Calculated properties

HgZn5S3Se3 (Pmm2, No. 25), neutral Hg-on-S antisite defect (Hg_S) (site 3 of 3), periodic cell with 24 atoms by HSE06 -> theoretical widest gap near the Fermi level 0.233 eV, theoretical gap between filled and empty levels 0.233 eV
Cd3Zn2S4Te (Imm2, No. 44) by r2SCAN -> theoretical widest gap near the Fermi level 0.819 eV, theoretical gap between filled and empty levels 0.819 eV
BaNiO3 (P63mc, No. 186) by N12 -> theoretical widest gap near the Fermi level 1.212 eV, theoretical gap between filled and empty levels 1.212 eV
rock-salt BaO (Fm-3m), As substituting for O, 1 in 16 by DD-RSH-CAM -> theoretical widest gap near the Fermi level 2.335 eV, theoretical gap between filled and empty levels 0.000 eV, net spin moment of the cell 1 μB, largest spin moment on one atom 0.388 μB [measured: undoped BaO (Fm-3m): band gap = 3.8 eV]
K2Li2ThS4 (C2/m, No. 12), S-site P (P_S) (next to 1 Li), site fraction 1/16 by DD-r2SCANH (remark: doubtful) -> theoretical widest gap near the Fermi level 2.172 eV
Mg3MnN3 (P-3, No. 147), neutral N vacancy (V_N), periodic cell with 42 atoms by PBE0 -> theoretical widest gap near the Fermi level 1.320 eV, theoretical gap between filled and empty levels 1.320 eV, net spin moment of the cell 1 μB, largest spin moment on one atom 1.976 μB
RbHgGaF6 (P312, No. 149) by HSE06 -> theoretical widest gap near the Fermi level 5.178 eV, theoretical gap between filled and empty levels 5.178 eV
HfSe (I41md, No. 109) by HSE06 -> theoretical widest gap near the Fermi level 0.218 eV, theoretical gap between filled and empty levels 0.218 eV
BiK₂Rb (#225), neutral Rb-on-K antisite defect, 32 atoms/cell by GW (G0W0@r2SCAN) -> theoretical widest gap near the Fermi level 0.924 eV, theoretical gap between filled and empty levels 0.924 eV
TiSi6C7 (Imm2, No. 44), C-site Ge (Ge_C) (site 4 of 4), doped with 14.3% germanium by HISS -> theoretical widest gap near the Fermi level 0.516 eV, theoretical gap between filled and empty levels 0.516 eV
W2SSe3 (P3m1), Mo substituting for W (site 4 of 4), 1 in 12 by r2SCAN -> theoretical widest gap near the Fermi level 0.823 eV, theoretical gap between filled and empty levels 0.823 eV
Mo2S3Se (P-6m2, No. 187) by RS-DDH -> theoretical widest gap near the Fermi level 1.193 eV, theoretical gap between filled and empty levels 1.193 eV [measured: Mo2S3Se (alloy, P63/mmc): optical gap = 1.79 eV (1 layer, photoluminescence)]